## P2TeSe8 (space group C2/m)
rVV10 results
remark: doubtful: it relaxed to a cell whose proportions differ from the given one's by over 8%
volume: 29.0 Å³/atom

## Hf2Sn3S6Se4 (space group P3m1), at 3 GPa
rev-vdW-DF2 results
volume: 22.1 Å³/atom

## hexagonal As₂Ba₃P (space group P6̄2m)
AM05 results
volume: 34.2 Å³/atom

## rhombohedral Cd₃Hg₂S₄Te (space group R3m), +2.25% biaxial strain in the (10-10) plane
PBEsol results
volume: 27.2 Å³/atom

## orthorhombic Ir₂MgSi₂ (space group Pmmn)
PET-MAD-S 1.6 (machine-learned potential) results
volume: 15.4 Å³/atom

## triclinic NbO₁₀Ta₃ (space group P1), +1.5% uniaxial strain along [100]
PBEsol results
volume: 12.1 Å³/atom

## monoclinic C₆CrNbTa₄ (space group P2/m)
HISS results
volume: 10.7 Å³/atom

## trigonal CO₂V₆ (space group P3̄1m)
mBEEF results
volume: 10.6 Å³/atom

## hexagonal C₂NbZr (space group P6̄m2), at 5 GPa
r2SCAN results
volume: 11.8 Å³/atom

## tetragonal NbNi₂ (space group I4/mmm)
r2SCAN results
volume: 13.0 Å³/atom

## PbSnSe2 (space group Amm2)
r²SCAN+rVV10 results
volume: 27.5 Å³/atom

## trigonal Bi₂CsIn₄Li (space group P3m1)
r2SCAN results
volume: 34.1 Å³/atom

## rhombohedral AlBi₂MnO₆ (space group R3)
PBEsol results
volume: 11.6 Å³/atom

## trigonal BaO₉Sr₂Ti₃ (space group P3̄m1), +2.4% biaxial strain in the (0001) plane
PBEsol results
volume: 12.5 Å³/atom

## orthorhombic Ag₂AsF₅O (space group Imm2), +1% biaxial strain in the (001) plane
HSE06 results
volume: 18.1 Å³/atom

## YFe2O6 (space group P-31m)
PBEsol results
volume: 10.9 Å³/atom

## TaNb2Ni2Al7 (space group Cm), +1.5% uniaxial strain along [010]
r2SCAN results
volume: 15.1 Å³/atom

## Re5Si (space group Cmmm)
optB88-vdW results
volume: 14.7 Å³/atom

## rhombohedral CdPb₃Se₂Te₂ (space group R3̄m), +1.5% biaxial strain in the (11-20) plane
PBEsol results
volume: 29.5 Å³/atom

## monoclinic NbS₆Sn₂ (space group C2/m), -3% uniaxial strain along [001]
r²SCAN+D3(BJ) results
volume: 22.0 Å³/atom

## Pb3Te4 (space group R-3m)
r²SCAN+rVV10 results
volume: 34.1 Å³/atom

## Li4Ge2S5O (space group Cm)
SevenNet-0 (machine-learned potential) results
volume: 18.7 Å³/atom

## Sr5N2Se2 (space group C2/m), at 6 GPa
PBEsol results
volume: 23.1 Å³/atom

## tetragonal AgCu₂PTe₄ (space group I4̄2m)
N12 results
volume: 26.5 Å³/atom

## orthorhombic Fe₈MnNi₃ (space group Pmmm)
r2SCAN results
volume: 11.7 Å³/atom

## tetragonal BaO₈V₅ (space group P4/m)
r²SCAN+D3(BJ) results
volume: 10.6 Å³/atom

## Pb5STe2Se2 (space group Imm2), +1% uniaxial strain along [010]
r2SCAN results
volume: 31.3 Å³/atom

## tetragonal BCoMgPd₂ (space group P4/mmm)
r2SCAN results
volume: 13.1 Å³/atom

## cubic Ag₃Sn (space group Fm3̄m)
PBEsol results
volume: 18.3 Å³/atom
measured: Ag3Sn (Pmmn): volume 18.49 Å³/atom (diffraction)

## tetragonal AgBSe₂ (space group I4̄2d)
PBEsol results
volume: 18.6 Å³/atom

## cubic C₄H₁₂Br₄FeAs (space group F4̄3m), at 2 GPa
rVV10 results
volume: 13.1 Å³/atom

## cubic F₃GaNb (space group Pm3̄m)
r2SCAN results
volume: 15.2 Å³/atom